1. wurtzite cadmium selenide, (11-20) surface, 6.5 Å slab: DFT-PBEsol ionization potential (IP) 5.85 eV; vs expt.: CdSe (P63mc): ionisation energy = 6.6 eV (photoemission threshold)
2. LiSbTe2 (P-421m), (100) surface, 14.6 Å film: rev-vdW-DF2 ionization potential (IP) 5.06 eV
3. β-germanium nitride (P63/m), (0001) surface, 6.2 Å slab: WC ionization potential (IP) 6.11 eV
4. BiSnSbTe4 (R3m), two-dimensional crystal, 2-layer stack: r2SCAN+rVV10 (remark: doubtful) ionization potential (IP) 4.96 eV
5. ordered AlP0.6As0.4 (Imm2), (100) surface, 7.9 Å slab: DFT (r2SCAN) ionization potential (IP) 5.89 eV
6. HgAg2SiTe4 (I-42m), (100) surface, 6.3 Å slab: rev-vdW-DF2 ionization potential (IP) 5.11 eV
7. ZnNaP (P4/nmm), (100) surface, 8.0 Å slab: HSEsol ionization potential (IP) 4.06 eV
8. geikielite (magnesium titanate) (R-3), (11-20) surface, 10.2 Å slab: DFT-PBEsol ionization potential (IP) 6.68 eV